First-principles data

1. titanium dioxide-II in Pbcn: MACE-MPA-0 (machine-learned potential) formation energy -3.2 eV per atom [expt.: TiO2 (phase not stated): formation enthalpy = -912 kJ/mol (298 K)]
2. LiBaF3 in Pm-3m, at 2 GPa: GW (G0W0 from PBE) calculated smallest direct gap 9.935 eV [expt.: LiBaF3 (Pm-3m) at ambient pressure: optical gap = 10.08 eV (single crystal, VUV absorption edge)]
3. gallium phosphide, -0.8% (001) biaxial strain: AM05 hole mass (harmonic mean over directions) 0.214 m_e, energy relative to the unstrained cell 1.288 meV/atom, mean in-plane stress, positive in tension -1.173 GPa [expt.: unstrained GaP (sphalerite, F-43m): hole mass = 0.67 m_e]
4. CuPt-ordered In0.5Ga0.5P: PBEsol shear modulus (Hill average) 39.96 GPa, Young's modulus (Hill average) 101.5 GPa, elastic constant C11 131.1 GPa, elastic constant C12 45.12 GPa, elastic constant C13 39.72 GPa
5. IrCuGa2 in P4/mmm, constrained to the IrCuAl2 lattice: PBE calculated band gap 0.0 eV
6. lithium zinc phosphide in F-43m, uniaxially strained by -0.75% along [111]: PBEsol (remark: without LO-TO splitting) highest zone-center phonon frequency 391 cm⁻¹ [expt.: unstrained LiZnP (F-43m): highest zone-centre phonon = 363 cm⁻¹ (Raman scattering)]
7. TiMo in Pm-3m: r2SCAN density of states within about 0.2 eV of the Fermi level 1.723 states/eV per atom, mean Fermi velocity 4.233 10⁵ m/s, Drude plasma energy (mean over directions) 8.538 eV, resistivity times mean free path, ρλ (mean over directions) 3.672 10⁻¹⁶ Ω m²
8. lithium arsenide in P6_3/mmc, uniaxially strained by +1% along [0001]: PET-OMat-S (machine-learned potential) volume 16 Å³ per atom [expt.: unstrained Li3As (P63/mmc): volume = 16.27 Å³/atom (diffraction)]
9. vacancy-ordered double perovskite rubidium hexachlorostannate: PBEsol (remark: without LO-TO splitting) highest zone-center phonon frequency 302 cm⁻¹ [expt.: highest zone-centre phonon = 318.2 cm⁻¹ (single crystal, 295 K, Raman)]
10. Pt2CuAg in P4/mmm: EAM (force field) volume 14 Å³ per atom
11. spinel zinc silicate: HSE06@PBE calculated band gap 4.5 eV [expt.: Zn2SiO4 (willemite, R-3): band gap = 5.4 eV]
12. 3R-cuprous aluminate, at 4 gigapascals: PET-OMAD-S (machine-learned potential) (remark: without LO-TO splitting) highest zone-center phonon frequency 765 cm⁻¹ [expt.: CuAlO2 (delafossite, R-3m) at ambient pressure: highest zone-centre phonon = 767 cm⁻¹ (powder, Raman spectroscopy)]
13. rock salt cesium chloride in Fm-3m: LDA Poisson's ratio (Hill average) 0.329, longitudinal speed of sound in a polycrystal 2.848 km/s, transverse speed of sound in a polycrystal 1.437 km/s, elastic Debye temperature 142.3 K [expt.: CsCl (CsCl structure, Pm-3m): Debye temperature = 159 K (298 K, from elastic constants, from room-temperature elastic constants); CsCl (CsCl type, Pm-3m): longitudinal speed of sound = 2.809 km/s (298 K, Hill average from single-crystal constants, ultrasonic pulse), transverse speed of sound = 1.586 km/s (298 K, Hill average from single-crystal constants, ultrasonic pulse); CsCl (cubic, Pm-3m): Poisson's ratio = 0.27 (polycrystal, 293 K)]
14. alpha-tantalum, biaxially strained by +1% in the (001) plane, cell otherwise fixed: r2SCAN resistivity at 300 K 16 μΩ cm [expt.: unstrained Ta (bcc, Im-3m): resistivity = 12.45 μΩ cm (298 K)]
15. zinc oxide in F-43m: PBEsol mean lattice thermal conductivity at 300 K 51.27 W/(m K), mean lattice thermal conductivity at 300 K with a single isotope of each element 57.60 W/(m K) [expt.: ZnO (P63mc): thermal conductivity = 0.6 W/(cm K)]
16. platinum, biaxially strained by +3% in the (001) plane, cell otherwise fixed: r2SCAN resistivity times mean free path, ρλ (in the basal plane) 3.850 10⁻¹⁶ Ω m², resistivity times mean free path, ρλ (along c) 3.761 10⁻¹⁶ Ω m², energy relative to the unstrained cell 43.94 meV/atom, mean in-plane stress, positive in tension 14.13 GPa